r2SCAN meta-GGA run on theta-copper dialuminide finished: phonon-limited resistivity at room temperature along the most conductive direction (r2SCAN, with any spin-orbit correction) = 5.42 micro-ohm cm
Meep, on r2SCAN+rVV10 with the gap of HSE06 run on Zn2VO4 (space group Imma) finished: wire-grid extinction ratio (ER) at λ = 365 nm = 1.6 dB, wire-grid polarizer transmittance at 365 nm = 92 %
r2SCANh run on Ga2AlN3 (space group Imm2) finished: calculated smallest direct band-gap energy E_g,dir = 3.74 eV, calculated band gap with SOC = 3.74 eV, density = 5.26 g/cm^3, energy above the lowest-energy combination of other phases = 14 meV/atom; vs experiment: Ga2AlN3 (alloy, P63mc): band gap 4.09 eV (film, photoluminescence peak)
r2SCAN+U run on MgMn2(PO4)2 (space group P21/c) finished: rigidity modulus = 42 GPa, E-modulus = 109 GPa
r2SCAN meta-GGA run on FeGaGe (space group Fddd) finished: E_f = 0.03 eV per atom
r2SCAN+rVV10, for the best-conducting or the mean polarisation run on Ti3NbAl2 (space group P-3m1) (remark: above a zero of ε1 at 0.80 eV that is too damped to count) finished: lowest plasmon energy ħω_p (highest-conductivity or averaged polarization) = 6.62 eV
r2SCAN meta-GGA run on MgCo2 (space group Fd-3m) finished: largest site-resolved magnetic moment = 1.85 μ_B, magnetisation μ_0M = 0.94 T, magnitude of the spin polarization at the Fermi level = 58 %, energy of the lowest non-ferromagnetic order relative to the ferromagnetic state = 121 meV per magnetic atom
HSE06, with r2SCAN's spin-orbit correction run on BeGeN2 (space group Pna21) finished: calculated photodiode band gap = 5.03 eV
HSE06 hybrid DFT run on wurtz-stannite Li2CdGeS4 finished: calculated band gap = 3.51 eV; vs experiment: optical gap 3.1 eV (at an unstated temperature, by diffuse reflectance)
evGW0 from r2SCAN run on Ga4SnSb2Te (space group I-42m) finished: minimum vertical QP gap in eigenvalue-only self-consistent GW with fixed W (evGW0) = 0.80 eV
rev-vdW-DF2 run on Sb2Se2S (space group R-3m) finished: E_f = -0.28 eV per atom
Boltzmann equation in r2SCAN+U run on Gd3FeO6 (space group Cmc21) (remark: without scattering by spins) finished: κ_lat anisotropy (most conductive over least conductive direction) at room temperature calculated with r2SCAN+U = 1.61, r2SCAN+U phonon thermal conductivity at room temperature in the direction of poorest heat conduction = 3.74 W/(m·K), average lattice thermal conductivity at room temperature from the Boltzmann transport equation with r2SCAN+U = 4.71 W/(m·K)
r2SCAN meta-GGA run on NdFeCoSi2 (space group I-4m2) finished: atomic volume = 15.6 Å3/atom
r2SCAN+U run on Fe23O25 (space group P-1) finished: rigidity modulus = 68 GPa, E-modulus = 179 GPa; vs experiment: Fe0.92O (alloy, rock salt, Fm-3m): shear modulus 46.1 GPa (298 K, Hill average of single-crystal constants, resonance)
r2SCAN meta-GGA run on gallium antimonate (space group Cmmm) finished: calculated band gap = 1.93 eV
r2SCAN meta-GGA run on Nb3Pd (space group Cmmm) finished: width of the hyperbolic energy window = 0.00 eV, chroma C* = 6, CIE L* = 84.1, color coordinate a* = 2, b* = 6, lowest of the three principal plasma energies = 4.65 eV